NdSbTe [I4/mmm]; DFT (PBE); crystallographic density Dx: 7.18 g/cm³; energy relative to the most stable decomposition products: 16 meV atom⁻¹; electronic DOS g(EF): 0.22 per eV per atom
Y4Fe3PdO12 [P21/c]; a study of an altermagnet's splitting in HSE06 (with r2SCAN's k-mesh correction) (remark: from a coarse k-mesh); average altermagnetic splitting ⟨ΔE⟩ from HSE06: 0.184 eV
CaRh2As2 [I4/mmm], no spin; DFT (r2SCAN); average volume per atom: 17.9 Å3/atom
P3O2Cl2F9 [P1]; r2SCAN+D4; magnetic moment per atom: 0.00 μB per atom
CNCl3 [Cmc21]; r2SCAN+D4; average volume per atom: 23.1 Å3/atom
Rb2LiCoBr6 [P-3m1]; r2SCAN+rVV10; crystallographic density Dx: 4.24 g/cm³; energy relative to the most stable decomposition products: 5 meV atom⁻¹; cohesive energy of the solid: 3.08 eV/atom
B2 NiIn; DFT (r2SCAN); rigidity modulus: 46 GPa; elastic modulus (E): 124 GPa
InHTe [P213]; hybrid DFT (HSE06); calculated direct band gap: 3.38 eV
K2Pb2TeSe2 [Fdd2]; r2SCAN+rVV10; formation energy per atom: -0.92 eV/atom
NpB2O6 [C2]; r2SCAN+rVV10; rigidity modulus: 33 GPa; elastic modulus (E): 82 GPa
TiFe3Co8Al4 [Pm-3m]; DFT (r2SCAN); average volume per atom: 11.6 Å3/atom
2,4,6-trichloro-1,3,5-triazine [C2/c]; r2SCAN+D4; formation energy per atom: -0.03 eV/atom
LiRuB [Fddd]; DFT (r2SCAN); crystallographic density Dx: 5.45 g/cm³; cohesive energy of the solid: 4.95 eV/atom; electronic DOS g(EF): 0.47 per eV per atom
YNi [I41/amd]; DFT (r2SCAN); average volume per atom: 20.2 Å3/atom [experimental value: YNi (Pnma): volume = 20.34 Å³/atom (diffraction)]
LaScSe3 [Pnma]; r2SCANh; average volume per atom: 25.9 Å3/atom
MgRhGa [Pnma], no spin; DFT (r2SCAN); formation energy per atom: -0.57 eV/atom